DFT results

* WTaCN in R3m: PET-MAD-S 1.6 (machine-learned potential) elastic modulus C44 90.51 GPa, Poisson's ratio (Voigt–Reuss–Hill average) 0.353, polycrystalline longitudinal sound velocity 5.228 km/s, transverse wave speed cT in a polycrystalline solid 2.490 km/s, θD^el 377.9 K
* Ga6BSb7 in R3m: PET-MAD-S 1.6 (machine-learned potential) elastic modulus C44 30.50 GPa
* 2H-InAs: LDA (remark: doubtful) elastic modulus C44 22.45 GPa, Poisson's ratio (Voigt–Reuss–Hill average) 0.311, empirically estimated Vickers hardness 3.997 GPa, polycrystalline longitudinal sound velocity 4.081 km/s, transverse wave speed cT in a polycrystalline solid 2.137 km/s, θD^el 236.7 K [lab value: InAs (F-43m): Poisson's ratio 0.282 (isotropic average of measured elastic constants), longitudinal speed of sound 4.35 km/s, transverse speed of sound 2.35 km/s; InAs (sphalerite, F-43m): Vickers hardness 3.3 GPa, Debye temperature 249 K (0 K)]
* NbAs in I41md: PBEsol elastic modulus C44 85.89 GPa
* ScC in Fm-3m, constrained to the NbC lattice: PBEsol elastic modulus C44 60.17 GPa, Poisson's ratio (Voigt–Reuss–Hill average) 0.328, polycrystalline longitudinal sound velocity 9.599 km/s, transverse wave speed cT in a polycrystalline solid 4.858 km/s, θD^el 729.0 K
* Li2TaNbO6 in P4/m: PET-OMat-S (machine-learned potential) elastic modulus C44 63.35 GPa
* wurtzite InN in P63mc: PBEsol elastic modulus C44 47.20 GPa, Poisson's ratio (Voigt–Reuss–Hill average) 0.327, empirically estimated Vickers hardness 8.029 GPa, polycrystalline longitudinal sound velocity 5.467 km/s, transverse wave speed cT in a polycrystalline solid 2.774 km/s, θD^el 371.4 K [lab value: Vickers hardness 11.2 GPa, Debye temperature 674 K (300 K); InN (P63mc): C44 55 GPa (film, grazing-incidence inelastic x-ray scattering)]
* HgCdSSe in P3m1: MACE-MPA-0 (machine-learned potential) elastic modulus C44 11.58 GPa, Poisson's ratio (Voigt–Reuss–Hill average) 0.357, polycrystalline longitudinal sound velocity 3.168 km/s, transverse wave speed cT in a polycrystalline solid 1.495 km/s, θD^el 163.7 K